DFT results

We ran DFT (r2SCAN) on LaIrGa3 (Fmm2, no. 42) and found that its volume is 19.9 Å³/atom.

When YTaN2 (P63/mmc) is calculated with MACE-MPA-0 (machine-learned potential), the volume is 12.0 Å³/atom.

We ran DFT (r2SCAN) on Ga3BP3Sb (Amm2) and found that its volume is 20.0 Å³/atom.

We ran DFT (r2SCAN) on Zn3CdAl2P2N8 (P1, no. 1) and found that its volume is 10.8 Å³/atom.

When ScYN2 (Pmmm) is calculated with PET-OMAD-S (machine-learned potential), the volume is 12.7 Å³/atom.

We ran rVV10 on LaBr2I (R-3m, no. 166) and found that its volume is 34.2 Å³/atom.

When Pd6CuAu2Zn3 (Cmmm) is calculated with DFT (r2SCAN), the volume is 14.6 Å³/atom.

When Li2Cu (P4/mmm) is calculated with MACE-MPA-0 (machine-learned potential), the volume is 15.0 Å³/atom.

When KIrS2 (P63/mmc, no. 194) is calculated with DFT (PBEsol), the volume is 19.5 Å³/atom.

We ran MACE-MPA-0 (machine-learned potential) on Zr2Zn3Ge (Pmm2, no. 25) and found that its volume is 17.5 Å³/atom.

We ran hybrid DFT (HSE06) on TiMo5 (P-3m1) and found that its volume is 15.3 Å³/atom.

We ran MACE-MPA-0 (machine-learned potential) on PdAu2Zn2 (R-3m, no. 166) (biaxially strained by -1% in the (0001) plane) and found that its volume is 15.9 Å³/atom.

We ran hybrid DFT (HSE06) on RbNa2AgSO (Pmn21, no. 31) and found that its volume is 24.5 Å³/atom.

We ran vdW-DF3-opt2 on CdHg2Zn2Te5 (R3m, no. 160) and found that its volume is 32.8 Å³/atom.

When Nowotny–Juza lithium zinc nitride (under uniaxial strain of +1% in the [111] direction) is calculated with DFT (PBEsol), the volume is 9.6 Å³/atom. When unstrained LiZnN (F-43m) is measured, the volume is 9.67 Å³/atom (diffraction).

When TaNiSi (F-43m, no. 216) (pressure: 20 GPa) is calculated with MACE-MPA-0 (machine-learned potential), the volume is 13.9 Å³/atom.